Computed values

Crystal	Symmetry	Case	measured	Theory	Remark	Result
zinc-blende GaSb	F-43m	+1% uniaxial strain along [111]	-	PBE	-	cell volume per atom 30 Å^3/atom
gallium oxide (Ga2O3)	R-3, #148	[0001] axis strained uniaxially by +1.2%	unstrained Ga2O3 (beta, monoclinic, C2/m): band gap = 4.6 eV (powder, 300 K, diffuse reflectance)	PBE0@PBE	-	calculated Eg 5.1 eV
Ni4SeTe3	P-3m1	P-3m1 order with 25% unlike pairs	-	PBE	-	relative energy E_rel (reference: P-6m2 ordering) 4.089 meV/atom
yttrium scandium indium nitride (YSc4In3N8)	Pm, #6	(001) biaxial strain, ε = +2%	-	PBEsol	-	distance from In to its farthest first-shell neighbor 2.454 Å; lattice strain perpendicular to the (001) planes -1.069 %
Mn-Cu-Zn-Al compound Mn3Cu3ZnAl5	P4mm, #99	-	-	PET-OMat-S (machine-learned potential)	-	cell volume per atom 13 Å^3/atom
Al3AsNP	P3m1, #156	[0001] axis strained uniaxially by +2.4%	-	PBEsol	-	lattice parameter a 3.630 Å; unit cell dimension c 9.311 Å; theoretical density 3.140 g/cc; average transverse strain -0.667 %
titanium aluminide (TiAl)	P4/nmm, #129	+3% [110] uniaxial strain, lateral dimensions fixed	-	r²SCAN	-	mean density of states in a window of roughly ±0.2 eV centred on EF 0.905 states/eV per atom; stress along the uniaxial loading direction (positive for tension) 4.046 GPa
monoclinic cobalt diantimonide	-	-	-	LDA	-	mean density of states in a window of roughly ±0.4 eV centred on EF 0.272 states/eV per atom
Sr-Al compound SrAl4	I4/mmm, #139	+3% [001] uniaxial strain, lateral dimensions fixed	-	revPBE+D3(BJ)	doubtful	mean density of states in a window of roughly ±0.2 eV centred on EF 0.253 states/eV per atom
ordered WSe1.5S0.5	-	nanosheet	-	Stillinger-Weber (force field)	without LO-TO splitting	top zone-centre optical mode 456 cm⁻¹
Co3TlN	Pm-3m	spins ferromagnetic	-	PBEsol	-	calculated Eg 0.0 eV
HfZrTi2N4	Pmmm	-	-	MACE-MPA-0 (machine-learned potential)	-	minimum optical phonon frequency ω_min at the Γ point (imaginary modes negative) 81.84 cm⁻¹
lead calcium titanium oxide (PbCaTi2O6)	I-42m, #121	-	-	MACE-MPA-0 (machine-learned potential)	without LO-TO splitting	top zone-centre optical mode 777 cm⁻¹
BrCdS2Sb	C2/m, #12	[100] axis strained uniaxially by +3%	-	PET-MAD-S 1.6 (machine-learned potential)	-	strain energy 2.667 meV/atom; stress along the uniaxial loading direction (positive for tension) 1.104 GPa
NdMn2Fe2Zn2	Pmn21	-	-	PBE	-	lattice parameter a 4.084 Å; b 7.821 Å; unit cell dimension c 7.108 Å
hafnium vanadium oxide (HfVO4)	Pc, #7	(001) biaxial strain, ε = -1%	-	PET-OMat-S (machine-learned potential)	-	strain energy 2.403 meV/atom; average of the two in-plane principal stresses (tension taken as positive) -3.537 GPa